compound  space group  functional  volume [Å³ per atom]  measured
CeMn2Si2C  P4/mmm  r2SCAN  14  -
monoclinic Mn4O(PO4)2  P21/c  r²SCAN+U  12  -
hexagonal Na2Se2  P63/mmc  HSE06  26  -
monoclinic H2S5  C2/c  r²SCAN+D4  21  -
HfTa2AlC2  P63/mmc  r2SCAN  14  -
tetragonal LaPdCuSi2  I-4m2  r2SCAN  18  -
HfPdGa2  Pnma  r2SCAN  16  -
orthorhombic BiSeI  Pnma  r²SCAN+rVV10  33  volume = 32.34 Å³/atom (293 K, diffraction)
hexagonal Zr5In3Ga  P63/mcm  r2SCAN  22  -
orthorhombic LaCoSb3  Pbcm  r2SCAN  25  -
monoclinic Rb2Zn(SO4)2·6H2O  P21/c  r²SCAN+U+rVV10  11  volume = 11.05 Å³/atom (293 K, diffraction)
tetragonal NaAgF4  I4/mcm  r2SCAN  13  volume = 13.50 Å³/atom (diffraction)
tetragonal LiYAsH  P4/nmm  r²SCAN+rVV10  17  -
tetragonal KCrF3  -  r²SCAN+U  15  volume = 14.69 Å³/atom (diffraction)
monoclinic LiP  P21/c  r2SCAN  16  volume = 15.58 Å³/atom (diffraction)
tetragonal YTaSi  P4/nmm  r2SCAN  21  -